First-principles data

Cs3BrI2 (P4/mmm), (110) surface, 9.4 Å film by DFT-LDA -> electron affinity (EA) 1.83 eV
MgS (P63mc), Ag substituting for Mg (site 1 of 2), 1 in 16 by DFT-LDA (remark: doubtful: it includes the strain energy of another functional's geometry) -> energy of substitution 3.92 eV
(100) As1 Ga3 N2 surface (Imm2, No. 44), 3.4 Å film by DFT (PBEsol) -> mean nearest-neighbour distance 1.942 Å, distance between the top and bottom atomic planes of the slab 3.521 Å, shortest interatomic distance 1.849 Å
Ni2 Pt1 Ru1 Si4 Zr2 (C222, No. 21) by DFT (r2SCAN) -> atomic volume 14.6 Å^3/atom
InGa3S4 (P3m1), Zn substituting for Ga (site 1 of 3), 1 in 12 by PBE+D3(BJ) -> energy of substitution 0.85 eV
silver manganese phosphate (P1̄, No. 2), point defect Si(P) (site 1 of 2), 1 in 4 by DFT (r2SCAN) -> unit cell dimension a 5.679 Å, lattice constant b 6.590 Å, length of lattice vector c 9.621 Å, average bond length at the dopant site (4 nearest neighbors) 1.641 Å, ΔV_atom/V_atom -1.809 %
zinc-blende cadmium oxide by DFT (r2SCAN) (remark: doubtful: the gap is so narrow that the bands may be crossed or inverted) -> calculated Eg^dir 0.041 eV; vs experimental value: CdO (Fm-3m): smallest direct gap = 2.29 eV (polycrystal, Burstein-shifted, degenerate n-type, 0.9-1.6e20 electrons per cm3, photocurrent quantum-yield spectra)
ordered Ga₁.₅Al₀.₅O₃ (R3, No. 146), point defect Pb(Al), 1 in 4 by DFT (PBEsol) -> calculated largest energy gap near the Fermi level 1.461 eV, calculated ε(lowest unoccupied) − ε(highest occupied) 0.000 eV; vs experimental value: Ga1.5Al0.5O3 (alloy, monoclinic beta, C2/m): band gap = 5.15 eV (film, XPS energy loss onset)
(100) ordered Zr₀.₅Ti₀.₅Si surface (Pmn2₁, No. 31), 9.2 Å film by DFT (PBEsol) -> vacuum work function 3.74 eV
(110) sphalerite-type cadmium telluride surface, 13.8 Å film by PBE+D3 (remark: doubtful: it includes the strain energy of another functional's geometry) -> surface energy per unit area 0.36 J/m²
Hf1 S1 Se1, point defect S(Se)⁰ in a sheet, under +2.4% of biaxial strain in its plane, 36-atom cell by DFT (PBEsol) -> vertical height h between the lowest and highest atoms 2.934 Å, mean outward displacement of first-shell atoms from the defect site -0.018 Å, largest displacement of a host atom 0.024 Å
potassium iodide (Immm, No. 71), point defect S(I), under -2.25% of biaxial strain in the (110) plane, 1 in 16 by DFT (PBEsol) -> energy of substitution 2.82 eV
ordered W₀.₇₅Mo₀.₂₅SeTe (Pm, No. 6), point defect Vac(Te)⁰ (site 1 of 4), 24-atom cell by hybrid DFT (HSE06) -> calculated ε(lowest unoccupied) − ε(highest occupied) 0.180 eV
CuPt-ordered InGaSb2 (R3m), (11-20) surface, 9.1 Å film by DFT (PBE) -> VBM depth below vacuum 4.57 eV
SnGe2SiO8 (C2) by DFT (PBEsol) (remark: doubtful: it includes the strain energy of another functional's geometry) -> ΔH_mix relative to Ge₃SiO₈ (C2) and Sn₃SiO₈ (C2) -1.913 meV atom⁻¹
ordered Hf₀.₅Ti₀.₅N (Pmmn, No. 59), point defect W(Ti), 1 in 8 by DFT (r2SCAN) -> mean density of states in a window of roughly ±0.4 eV centred on EF 0.349 states/eV per atom
GeSiN2O (Cc), (010) surface, 5.6 Å film by DFT-LDA -> electron affinity (EA) 4.49 eV
(100) boron thiophosphate surface (I4̄, No. 82), 13.2 Å film by revTPSS (remark: doubtful: it includes the strain energy of another functional's geometry) -> surface energy per unit area 0.48 J/m²
W2S3Se (P3m1), Br substituting for Se (site 1 of 2), 1 in 6 by r2SCAN+D3(BJ) -> unit cell dimension a 3.196 Å, length of lattice vector c 25.19 Å, average bond length at the dopant site (3 nearest neighbors) 2.655 Å, ΔV_atom/V_atom 0.038 %
LiBGeO4 (I-4), neutral Li-on-Ge antisite, 35-atom cell by mBJ -> M_tot per cell 3 μ_B, maximum site-projected spin moment 0.600 μ_B
phosphorus triiodide (R3̄, No. 148) by PBE+D3(BJ) -> E_form -0.39 eV atom⁻¹; vs experimental value: PI3 (hexagonal, P63): formation enthalpy = -10.9 kcal/mol (298 K)
ordered PbS₀.₇₅Se₀.₂₅ (P4/mmm, No. 123), point defect P(S) (site 1 of 2), 1 in 12 by DFT-LDA -> calculated ε(lowest unoccupied) − ε(highest occupied) 0.000 eV
delta-gallium selenide, point defect Si(Ga) (site 1 of 4), 4.17% Si by rev-vdW-DF2 (remark: doubtful) -> M_tot per cell 0.108 μ_B, maximum site-projected spin moment 0.008 μ_B
galena (lead sulfide) (Fm3̄m, No. 225) by SevenNet-0 (machine-learned potential) -> modulus of rigidity (Hill average) 22.78 GPa, Young's modulus (Voigt–Reuss–Hill average) 59.26 GPa, C11 110.3 GPa, C12 19.13 GPa, C44 13.76 GPa, VRH Poisson's ratio 0.300; vs experimental value: shear modulus = 32.6 GPa (galena, 293 K), Young's modulus = 84 GPa (cubic, 293 K, polycrystal average from single-crystal data), C11 = 127 GPa (rock salt, 300 K), C12 = 28.9 GPa (galena, 298 K), C44 = 23 GPa (300 K), Poisson's ratio = 0.28 (galena, isotropic mean value for mineral)
(101̄0) Co2 Rh1 surface (P3̄m1, No. 164), 4.5 Å film by DFT (PBE) -> surface energy per unit area 2.24 J/m²
(110) B2 PdCu surface, 6.3 Å film by DFT (PBEsol) (remark: doubtful) -> mean density of states in a window of roughly ±0.2 eV centred on EF 0.857 states/eV per atom
LiBC (P63/mmc), (11-20) surface, 4.1 Å film by PET-OMAD-S (machine-learned potential) -> surface energy per unit area 3.11 J/m²
ordered In₀.₂₅Ga₀.₇₅Te₀.₅Se₀.₂₅S₀.₂₅, 2D sheet by hybrid DFT (HSE06) (remark: doubtful) -> VBM depth below vacuum 5.88 eV
ordered W₀.₅Mo₀.₅S₂ (Cm, No. 8), 2D sheet, 1 layer by PBE+rVV10L -> VBM depth below vacuum 5.82 eV
TaFeP (Pnma) by DFT-LDA -> mean density of states in a window of roughly ±0.4 eV centred on EF 0.418 states/eV per atom
Al1 As6 Ga1 In4 (Cm, No. 8) by DFT (PBEsol) -> atomic volume 26.2 Å^3/atom
(001) C3 Si2 surface (C2/m, No. 12), 4.2 Å film by DFT-LDA -> vacuum work function 5.17 eV